We ran DFT (PBEsol) on the Ga_Pb defect (site 3 of 5) in PZT 60/40 (Pb5Zr3Ti2O15) (#8) (1 in 5) and found that its cell parameter a is 17.23 Å, its b is 5.715 Å, its lattice constant c is 7.150 Å, its mean dopant-site bond length (CN = 3) is 1.975 Å and its volume change per atom is -0.563 %.

When SnPtS2Se2 (#156) is calculated with rev-vdW-DF2, the cell parameter a is 3.711 Å and the lattice constant c is 11.31 Å.

We ran DFT (PBE) on wurtzite MgTe (P63mc) (under -0.5% of biaxial strain in the (0001) plane) and found that its cell parameter a is 4.585 Å and its lattice constant c is 7.529 Å. Measurements on unstrained MgTe (P63mc) find a = 4.54, c = 7.395 Å.

When a sheet of BN is calculated with DFT (PBEsol), the cell parameter a is 2.505 Å, the avg. NN distance r_NN is 1.446 Å, the separation of the outermost nuclei along the surface normal is 0.000 Å and the mean bond length at the N site for 3-fold coordination is 1.446 Å.

We ran DFT (PBE) on RuIrNiCu (Pmm2) and found that its cell parameter a is 2.686 Å, its b is 3.716 Å, its lattice constant c is 5.182 Å, its crystal density is 13.34 g/cm³, its avg. NN distance r_NN is 2.569 Å and its min. internuclear distance is 2.563 Å.

We ran DFT (PBEsol) on the Sb_Te defect in Te2S (#5) (1 in 16) and found that its cell parameter a is 7.065 Å, its b is 4.204 Å, its lattice constant c is 5.455 Å, its average distance from the dopant site to its nearest neighbor is 2.546 Å and its volume change per atom is -1.167 %.

When Bi substituting for Si in EuGe2-type CaSi2 (P-3m1) (1 in 18) is calculated with DFT (PBE), the cell parameter a is 3.955 Å, the lattice constant c is 4.954 Å, the mean dopant-site bond length (CN = 3) is 2.707 Å and the volume change per atom is 3.684 %.

We ran PBE+D3(BJ) on P substituting for Te in W2Se3Te (P3m1) (1 in 4) and found that its cell parameter a is 3.319 Å, its lattice constant c is 12.90 Å, its mean dopant-site bond length (CN = 3) is 2.423 Å and its volume change per atom is -1.846 %.

When Ca2AsCl (#156) is calculated with r2SCAN meta-GGA, the cell parameter a is 4.362 Å and the lattice constant c is 7.292 Å.

When the Ta_Mo defect in molybdenum diarsenide (MoAs2) (#12) (25% Ta) is calculated with DFT (PBEsol), the cell parameter a is 9.129 Å, the b is 3.307 Å, the lattice constant c is 7.690 Å, the mean dopant-site bond length (CN = 11) is 2.807 Å and the volume change per atom is 1.778 %.

We ran r2SCAN meta-GGA on Cd2HgSeTe2 (#156) and found that its cell parameter a is 4.549 Å and its lattice constant c is 11.11 Å.

We ran r2SCAN meta-GGA on the Al_Si defect (next to 4 C) in Si2CGe (#115) (6.25% Al) and found that its cell parameter a is 3.471 Å, its lattice constant c is 10.04 Å, its mean dopant-site bond length (CN = 4) is 2.088 Å and its volume change per atom is 0.319 %.